At the PET-OMat-S (machine-learned potential) level, ordered Hf0.5Ti0.5WO5 (space group Pmm2, orthorhombic) shows a V/N of 13 Å3/atom.
Experimentally, unstrained Fe0.6Ni0.4 (alloy, Fm-3m) has an ordered moment of 2.44 μB (polycrystal, for Fe, 298 K, disordered, neutron scattering). According to GGA-PBEsol, Ni2Fe3 (space group C2/m, monoclinic) ((100)-plane biaxial strain: +2.4%) has a largest local spin magnetic moment μ_spin of 2.539 Bohr magnetons and a half-trace of the in-plane stress tensor (compression negative) of 5.029 GPa.
Measurements on unstrained Ga7Te10 (R32) find a = 14.323, c = 17.855 Å (diffraction). At the GGA-PBE level, Ga7Te10 (space group R32, rhombohedral) ((0001)-plane biaxial strain: +2%) shows an a-axis lattice constant of 15.01 Å, a lattice constant c of 18.05 Å, a mass density of 4.992 g/cc, an average nearest-neighbour interatomic distance of 2.639 Å, a minimum distance from Te to its nearest neighbors of 2.585 Å and a largest Te–ligand distance in the first coordination shell of 2.736 Å.
In the lab, CsO2 (I4/mmm) shows a volume of 24.55 Å³/atom (diffraction). At the r²SCAN level, tetragonal cesium superoxide (space group I4/mmm, tetragonal) shows a V/N of 23 Å3/atom.
When ZnSe (F-43m) is measured, the band gap is 2.7 eV (p-type). At the HSE06@PBE level, zinc selenide (ZnSe) shows a calculated energy gap of 2.6 eV.
At the r²SCAN level, ordered Hf0.5Zr0.5Si1.5Ge0.5 (space group Cm, monoclinic) shows a mass density of 7.009 g/cc, an average nearest-neighbour interatomic distance of 2.579 Å, an a-axis lattice constant of 7.405 Å, a cell length b of 7.349 Å, a lattice constant c of 7.656 Å and a conventional unit cell angle β of 104.0 deg.
According to GGA-PBE, NiCoSi2 (space group Pmc2_1, orthorhombic) ((010)-plane biaxial strain: +1.5%) has a density of states within about 0.2 eV of the Fermi energy of 0.356 states/eV per atom, a strain-induced change in total energy of 5.023 meV/atom and a half-trace of the in-plane stress tensor (compression negative) of 4.444 GPa.
According to rigid-ion Morse (force field), SnTi2Sr3O9 (space group P4/mmm, tetragonal) has a V/N of 13 Å3/atom.